CaCl₂ (Fm3̄m); r2SCAN+rVV10; calculated minimum direct energy gap: 5.28 eV; vs observed: CaCl2 (Pnnm): band gap = 10.5 eV (single crystal, XPS and quantum yield)
Zr₅Sn₃C (P6₃/mcm); r2SCAN; heat of formation: -0.77 eV/atom
CuScMoCl₇ (P1̄); r2SCAN+rVV10; maximum on-site magnetic moment: 1.62 μB; magnetization: 0.00 T; ferromagnetic stabilization energy relative to the lowest competing magnetic order: -215 meV per magnetic atom
LiSrP (P63/mmc); G₀W₀@r2SCAN; calculated smallest vertical QP gap minus fundamental QP gap (G₀W₀ without e–h interaction): 0.06 eV
NbSBr (P2₁/m); r2SCAN+rVV10; heat of formation: -1.21 eV/atom
AgSO₄ (C2/c); r2SCAN (remark: the crystal is unstable); decomposition energy per O₂ released: -0.55 eV per molecule
alpha-V₂O₅; r2SCAN+U; heat of formation: -2.29 eV/atom; vs observed: formation enthalpy = -1551 kJ/mol, or -2.296 eV/atom (powder, 298 K, standard enthalpy quoted from the CRC Handbook)
EuPd₂AuP (P4/nmm); r2SCAN; atomic volume: 18.9 Å³/atom
PaSe₂Cl (Cmcm); optB86b-vdW; heat of formation: -1.55 eV/atom
ZrFeCo (Imma); PBE; atomic volume: 14.1 Å³/atom
MnPSe₄ (I4̄); r2SCAN; heat of formation: -0.30 eV/atom
VOF₂ (Cc); r2SCAN+rVV10; crystallographic density D_x: 3.67 g cm⁻³; E_hull (compound itself excluded from the hull): 23 meV/atom; cohesive energy (E_coh): 5.40 eV/atom; vs observed: VOF2 (phase not stated): density = 3.396 g/cm³ (293 K, pycnometry)
Li₂AgBiO₄ (P2/m); r2SCAN; heat of formation: -1.26 eV/atom
VF4 (P21/c); r2SCAN+U+rVV10; maximum on-site magnetic moment: 0.75 μB; magnetization: 0.00 T; ferromagnetic stabilization energy relative to the lowest competing magnetic order: -6 meV per magnetic atom
rock-salt RbBr (Fm-3m); PBE; heat of formation: -1.77 eV/atom; vs observed: formation enthalpy = -395 kJ/mol, or -2.05 eV/atom (NaCl type)
LuGe (Pnma); r2SCAN; crystallographic density D_x: 9.82 g cm⁻³; E_hull (compound itself excluded from the hull): -23 meV/atom; cohesive energy (E_coh): 4.98 eV/atom; N(E_F): 0.36 per eV per atom